First-principles data

When rhombohedral Bi3Se4 (R-3m, #166) (ε_[0001] = +1%, uniaxial) is calculated with r²SCAN+D3(BJ), the volume is 29.3 Å³ per atom. Experimentally, unstrained Bi3Se4 (R-3m) has a volume of 29.67 Å³/atom (diffraction).
We ran PBEsol on orthorhombic GeSc2S2Te2 (Imm2, #44) (ε_[010] = +0.75%, uniaxial) and found that its volume is 24.1 Å³ per atom.
We ran MS1 on orthorhombic PdSn4 (Ccce, #68) (ε_[100] = +1%, uniaxial) and found that its volume is 23.8 Å³ per atom. In the lab, unstrained PdSn4 (Ccce) shows a volume of 23.55 Å³/atom (diffraction).
We ran BEEF-vdW on TiSnTaSe6 (P3m1) and found that its volume is 25.8 Å³ per atom.